Computed values

| crystal | space group | case | functional | remark | result | lab value |
|---|---|---|---|---|---|---|
| BiNbO4 | C2/c | - | r2SCAN+D3(BJ)-ATM | - | hole effective mass (harmonic mean over directions) 0.753 mₑ | - |
| monoclinic CaSnI4 | C2/m | - | r2SCAN+rVV10 | - | lowest Γ-point phonon frequency excluding acoustic modes (imaginary reported as negative) 33.90 cm⁻¹ | - |
| cubic MgScYAl | F-43m | - | r2SCAN | - | C44 69.93 GPa; Poisson's ratio from the Hill-averaged bulk and shear moduli 0.225; aggregate compressional wave velocity V_P 5.903 km s⁻¹; v_t (polycrystal) 3.517 km s⁻¹; Debye temperature Θ_D from the average sound velocity 408.5 K | - |
| hexagonal CuAg4In3 | P-6m2 | - | HSEsol | doubtful | DOS near E_F (about ±0.2 eV) 0.318 states/eV per atom | - |
| tetragonal AgFeS2 | I-4 | - | HSE06 | - | lattice parameter a 5.701 Å; c 10.55 Å; mass density 4.415 g cm⁻³; mean nearest-neighbour distance 2.342 Å | AgFeS2 (chalcopyrite, I-42d): density = 4.53 g/cm³ |
| ScPd2Zn3 | P6/mmm | - | HSEsol | without LO-TO splitting | maximum zone-center phonon frequency (no LO-TO splitting) 294 cm⁻¹ | - |
| orthorhombic HfZrNi4B4 | Cmmm | shear strain of +3.6% between the [001] and [010] directions | HSE06 | without LO-TO splitting | maximum zone-center phonon frequency (no LO-TO splitting) 704 cm⁻¹ | - |
| In2Bi3SbTe2 | P1 | - | PET-OMat-S (machine-learned potential) | - | v_t (polycrystal) 1.296 km s⁻¹; Debye temperature Θ_D from the average sound velocity 132.0 K | - |
| tetragonal MgIn2SiN4 | I-42m | - | LDA | - | mean atomic volume 12.7 Å³ per atom | - |
| trigonal Hg2ZnSe3 | P3m1 | at a pressure of 4 GPa | PBEsol | without LO-TO splitting | maximum zone-center phonon frequency (no LO-TO splitting) 234 cm⁻¹ | - |
| hexagonal Ni6GeSi2 | P-62m | - | SevenNet-0 (machine-learned potential) | - | lowest Γ-point phonon frequency excluding acoustic modes (imaginary reported as negative) 107.4 cm⁻¹ | - |
| ScIn3Se4Te2 | Cm | - | MACE-MPA-0+D3(BJ) (machine-learned potential) | - | lowest Γ-point phonon frequency excluding acoustic modes (imaginary reported as negative) 28.15 cm⁻¹ | - |
| delafossite AgAlO2 | R-3m | - | r2SCAN+D3(BJ) | - | mean atomic volume 10.9 Å³ per atom | AgAlO2 (P63/mmc): volume = 11.09 Å³/atom (diffraction) |
| orthorhombic CoSi | Pnma | +1% uniaxial deformation along [010], cell otherwise fixed | r2SCAN | - | lowest Γ-point phonon frequency excluding acoustic modes (imaginary reported as negative) 153.7 cm⁻¹ | - |
| GaAs | - | under uniaxial strain of +1.2% in the [111] direction | LDA | - | lowest Γ-point phonon frequency excluding acoustic modes (imaginary reported as negative) 267.5 cm⁻¹ | - |
| orthorhombic Ba2MgCd3Ge4 | C222 | ε_biax = -1% in the (001) plane | HSE06 | - | total energy per atom referenced to zero strain 1.360 meV/atom; mean in-plane stress σ_∥ (positive = tensile) -0.926 GPa | - |
| monoclinic InGaAlSbP4 | Pm | - | r2SCAN | - | formation energy -0.22 eV atom⁻¹ | - |
| tetragonal NbAs | I4_1md | shear strain of +5.4% between the [100] and [001] directions | LDA | - | total energy per atom referenced to zero strain 13.94 meV/atom; τ_shear 5.269 GPa | - |
| tetragonal Rh2MnAl | P4/mmm | - | PBEsol | - | net magnetization 1.00 Bohr magnetons per atom | - |
| hexagonal ordered Si0.5Sn0.5 | P6_3mc | ε_biax = -1.5% in the (0001) plane | MACE-MPA-0 (machine-learned potential) | - | lowest Γ-point phonon frequency excluding acoustic modes (imaginary reported as negative) 34.42 cm⁻¹ | - |
| tetragonal Rb2Na2SeTe | P4mm | - | PBEsol | without LO-TO splitting | maximum zone-center phonon frequency (no LO-TO splitting) 187 cm⁻¹ | - |
| orthorhombic ordered Ba2Zn0.5Cd0.5 | Cmmm | - | r2SCAN | - | mean atomic volume 45.8 Å³ per atom | - |
| InAl2GaAs2Sb2 | Pm | -1.5% biaxial strain in the (010) plane | HSE06 | - | mean atomic volume 26.8 Å³ per atom | - |
| Hf2CSb | P63/mmc | - | r2SCAN | - | formation energy -0.86 eV atom⁻¹ | - |
| monoclinic HfZrSe2Te2 | Cm | ε_biax = +1.5% in the (100) plane | optPBE-vdW | - | DOS near E_F (about ±0.2 eV) 0.137 states/eV per atom; total energy per atom referenced to zero strain 3.358 meV/atom; mean in-plane stress σ_∥ (positive = tensile) 1.287 GPa | - |
| Hf4InC2Se | P-6m2 | - | PBEsol | without LO-TO splitting | maximum zone-center phonon frequency (no LO-TO splitting) 603 cm⁻¹ | - |
| cubic Ba2HfZrO6 | Fm-3m | -3% biaxial strain parallel to (001), zero out-of-plane strain | HSE06 | - | calculated smallest valence-to-conduction band gap at the same k-point 4.972 eV; total energy per atom referenced to zero strain 39.65 meV/atom; mean in-plane stress σ_∥ (positive = tensile) -15.30 GPa | - |
| cubic PdCu4Sb | F-43m | - | PBEsol | - | Poisson's ratio from the Hill-averaged bulk and shear moduli 0.391; aggregate compressional wave velocity V_P 4.440 km s⁻¹; v_t (polycrystal) 1.877 km s⁻¹; Debye temperature Θ_D from the average sound velocity 262.8 K | - |
| orthorhombic In4AlPAs4 | Imm2 | under uniaxial strain of +3% in the [100] direction | HSE06 | - | lattice parameter a 4.352 Å; lattice constant b 4.223 Å; c 29.46 Å; mass density 5.012 g cm⁻³; mean nearest-neighbour distance 2.576 Å; shortest bond length from As to its first coordination sphere 2.495 Å | - |
| orthorhombic InVO4 | - | ε_biax = -1.5% in the (100) plane | PET-MAD-S 1.6+D3(BJ) (machine-learned potential) | - | mean atomic volume 13.2 Å³ per atom | unstrained InVO4 (Cmcm): volume = 13.53 Å³/atom (diffraction) |
| Cs2NaFeCl6 double perovskite | Fm-3m | +1.5% shear strain between [001] and [110] | r2SCAN | - | lowest Γ-point phonon frequency excluding acoustic modes (imaginary reported as negative) 51.60 cm⁻¹ | - |
| trigonal InGa5Sb6 | P3m1 | - | PET-OMat-S+D3(BJ) (machine-learned potential) | - | lowest Γ-point phonon frequency excluding acoustic modes (imaginary reported as negative) 24.84 cm⁻¹; average κ_L at 300 K 5.981 W/m·K; phonon thermal conductivity perpendicular to the c-axis at 300 K 6.639 W/m·K; lattice contribution to the c-axis thermal conductivity at 300 K 4.664 W/m·K; isotopically pure lattice thermal conductivity κ_pure at 300 K, averaged over x, y and z 6.044 W/m·K | - |